First-principles data

Calculations on Mg1 O5 Sn2 (Cmcm, orthorhombic) with r2SCAN yield an interband spacing to the next-higher band at the electron band edge of 2.27 eV, a minimum splitting between the top two valence bands near the VBM of 0.14 eV, a hole effective mass in the lightest direction of 0.72 m_0, a highest hole effective mass in any crystal direction of 16.27 m_0, an energy separation between the VBM and the opposite-spin valence band edge of 0.00 eV and a splitting between the top two valence bands at the VBM of 0.35 eV.
With AMSET (on r²SCAN's bands), we obtain for Sr7TiN6 (Pbcn) an electron mobility (μe) in the PD of 30.1 cm²/(V s) and a hole mobility in the photodiode of 0.9 cm²/(V s).
With r2SCAN, we obtain for Hf1 Hg6 (P4/mmm, tetragonal) a magnetic moment per atom of 0.00 μB per atom.
With the Bethe-Salpeter equation for an X-ray absorption spectrum (on r²SCAN's bands), we obtain for huntite-type YGa3(BO3)4 (R32) an O K-edge XANES first-peak cross section (BSE) of 1.82 Mb.
Calculations on the (011) face of post-spinel NaRu2O4 with r2SCAN yield an E_surf of 1.32 J/m2.
With r²SCAN+rVV10, at 300 K with vibrations, we obtain for chalcopyrite silver aluminum telluride a mean atomic volume at room temperature (r²SCAN, lattice vibrations included) of 30.46 A^3/atom. In the lab, it shows a volume of 29.31 Å³/atom (diffraction).
With r²SCAN+rVV10, we obtain for the (001) surface of GaAl3O6 (P-1) an E_surf of 1.01 J/m2.
Calculations on Ni1 O4 Ta1 (I41md, tetragonal) with r2SCAN yield a volume of 10.6 A^3/atom.
With r2SCAN, we obtain for CsCl-type rhodium aluminide a bulk modulus of 216 GPa.
Calculations on the (010) surface of Mg3Ir2P2 (Cmcm) with r2SCAN yield a WF of 2.72 eV.
Calculations on Sb1 Sc1 Te3 (Pnma, orthorhombic) with HSE06+D3 yield a volume of 30.0 A^3/atom.
Calculations on C1 In2 Tb6 (Fm-3m, cubic) with linear response in r²SCAN yield an EPC constant λ of 0.593.
Calculations on Be3 Cd1 S4 (R3m, rhombohedral) with HSE06 yield a magnetic moment per atom of 0.00 μB per atom.
With r2SCAN, we obtain for the (11-2) face of Ba2 Nb1 O6 Tl1 (C2/m, monoclinic) an E_surf of 0.99 J/m2.
Calculations on As1 Sc2 Se1 (P63/mmc, hexagonal) with r2SCAN yield a middle principal plasma frequency normalised by the highest of 1, a flat-surface solar absorptance of 61 %, a light transmittance τv of a layer of thickness 10 nm under daylight illumination of 49 %, a quasi-static Q_LSPR (−ε1/ε2) at 633 nm of 0.00, a reflectivity at 633 nm of 30 % and a reflectance difference between polarizations at 633 nm of 5 points.
With r2SCAN, we obtain for Be3 Co4 V1 (R-3m, rhombohedral) a volume of 9.3 A^3/atom.
Calculations on the (101) face of Cd1 Mg2 Te5 Zn2 (I-4m2, tetragonal) with r²SCAN+rVV10 yield an E_surf of 0.49 J/m2.
With r2SCAN, we obtain for N3 Sc2 Y1 (P-3m1, trigonal) a shear modulus of 147 GPa and a Young modulus of 353 GPa.
Calculations on O24 P6 Ra10 S1 (P-3, trigonal) with r2SCAN yield a bulk modulus of 61 GPa.
Calculations on V5Ga2C3 (R-3m) with r2SCAN yield a r2SCAN square-wire resistivity ρ (w = 8 nm, T = 300 K, any SOC correction included) of 25.5 μΩ-cm, a Drude transport lifetime τtr at room temperature of 17.2 fs, a Ziman resistivity ρe-ph at T = 77 K (r²SCAN plus SOC correction, if any) of 1.48 μΩ-cm, an intraband plasma energy at the r2SCAN level of 3.54 eV, a phonon-limited TCR at room temperature (r2SCAN, including any SOC correction) of 0.480 % per K and a r2SCAN electrical resistivity anisotropy ratio (max/min, including any SOC correction) of 6.33.
Calculations on Cu1 F6 K2 Li1 (Fm-3m, cubic) with r²SCAN+U yield a formation energy of -2.64 eV atom⁻¹.
With HSE06, we obtain for ordered GeTe0.875Se0.125 (R3m, rhombohedral) a calculated energy gap of 0.62 eV.
Calculations on Al1 S1 Sb1 Zn1 (R3m, rhombohedral) with Boltzmann equation in r²SCAN+rVV10 yield a r2SCAN BTE coherent share of κ_lat at room temperature of 1.44 %, a κph anisotropy ratio (max/min, 300 K, r2SCAN-BTE) of 1.22, a lowest directional κL at room temperature (r2SCAN, phonon BTE) of 5.78 W m-1 K-1, a mean phonon Γ/ω at room temperature (r2SCAN BTE) of 3.36 % and an average κ_lat (r2SCAN+vdW, 300 K) of 6.2 W m-1 K-1.
Calculations on MgMnTe2 (P-4m2) with HSE06 yield a calculated energy gap of 3.26 eV.